First-principles data

r²SCAN run on K2TiS3 (space group C2/m) finished: net moment = 0.00 μB/atom
r²SCAN run on Nb4FeGe (space group P4/mcc) finished: energy of formation = -0.17 eV/atom
r²SCAN run on ZrFe2Co4P4 (space group Amm2) finished: net moment = 0.33 μB/atom
r²SCAN run on CaNi3Mn4O8 (space group R-3m) finished: density = 5.64 g/cm³, energy above competing phases = 152 meV/atom, cohesive energy = 4.97 eV/atom
r²SCAN run on YNi4Si (space group Cmmm) finished: net moment = 0.00 μB/atom
r²SCAN+rVV10 run on CrSeI (space group Pmmn) (remark: the magnetic order is undecided) finished: net moment = 1.00 μB/atom
r²SCAN run on CsCuMnF6 (space group C2/c) (remark: the magnetic order is undecided) finished: net moment = 0.00 μB/atom
r²SCAN run on indium vanadate (space group I-4) finished: volume = 22.7 Å³/atom; vs measured: InVO4 (Cmcm): volume = 13.53 Å³/atom (diffraction)
r²SCAN run on PuIr2 (space group Fd-3m) finished: volume = 18.0 Å³/atom; vs measured: volume = 17.66 Å³/atom (diffraction)
r²SCAN+rVV10 run on La2BrCl2 (space group C2/m) finished: energy of formation = -2.13 eV/atom
r²SCAN run on YThW2N6 (space group Imm2) finished: density = 10.53 g/cm³, cohesive energy = 6.72 eV/atom, states at Fermi level = 0.153 per eV per atom
r²SCAN run on NpPd2Si2 (space group I4/mmm) finished: energy of formation = -0.84 eV/atom
r²SCAN+U run on Li5Fe2O7 (space group P-1) finished: volume = 8.3 Å³/atom
r²SCAN run on sodium cerate (space group Cmmm), non-spin-polarized finished: calculated band gap = 2.48 eV
HSEsol run on ordered LuOI0.5Br0.5 (space group Pmma) finished: calculated band gap = 5.03 eV
PBE run on GdRh2Zn (space group Fm-3m) finished: largest atomic moment = 6.90 μB, magnetisation = 0.00 T, size of the spin polarisation at Fermi level = 0.0 %, lead of parallel spins over the best other order = -5 meV per magnetic atom
r²SCAN run on Li2Al4O7 (space group C2/m) finished: volume = 8.2 Å³/atom
PBE run on BaCuBi (space group P63/mmc) finished: density = 7.21 g/cm³, energy above competing phases = 33 meV/atom, cohesive energy = 3.21 eV/atom, states at Fermi level = 0.06 per eV per atom
PBEsol run on Cs3CuRhO5 (space group C2/m) finished: volume = 23.8 Å³/atom
r²SCAN+rVV10 run on CsAg(NO3)2 (space group C2/m) finished: shear modulus = 9 GPa, Young's modulus = 24 GPa
r²SCAN+rVV10 run on technetium tribromide (space group Fddd) finished: largest atomic moment = 1.53 μB, magnetisation = 0.22 T, size of the spin polarisation at Fermi level = 100 %, lead of parallel spins over the best other order = 0.0 meV per magnetic atom
r²SCAN+rVV10 run on CuMoTe2Cl (space group P-3m1) finished: volume = 23.0 Å³/atom
r²SCAN run on potassium aluminate (space group Pna21) finished: volume = 14.5 Å³/atom; vs measured: KAlO2 (Pbca): volume = 14.35 Å³/atom (diffraction)
r²SCAN run on Rb2Mn2CrS4 (space group Ima2) finished: density = 3.50 g/cm³, energy above competing phases = 29 meV/atom, cohesive energy = 3.79 eV/atom
r²SCAN+U run on K3Ni2F8 (space group Pmma) finished: net moment = 0.00 μB/atom
r²SCAN+D3 run on CaF2·6H2O (space group P321) finished: energy of formation = -1.50 eV/atom
PBE run on calcium hexaboride (space group Pm-3m) finished: bulk modulus = 150 GPa; vs measured: bulk modulus = 170 GPa (powder, synchrotron XRD in a diamond anvil cell at room temperature)
r²SCAN+D4 run on AuAtO2 (space group C2/m) finished: density = 9.91 g/cm³, energy above competing phases = 250 meV/atom
HSE06 run on RbYbBr3 (space group P4/mbm) finished: calculated band gap = 2.85 eV
r²SCAN run on NbBi2 (space group I4/mcm) finished: volume = 24.7 Å³/atom
DD-RSH-CAM with spin-orbit coupling run on Cs2TlCl3 (space group P-3m1) finished: calculated band gap = 5.88 eV
r²SCAN run on copper(II) chloride (space group Pbca) (remark: the magnetic order is undecided) finished: net moment = 0.00 μB/atom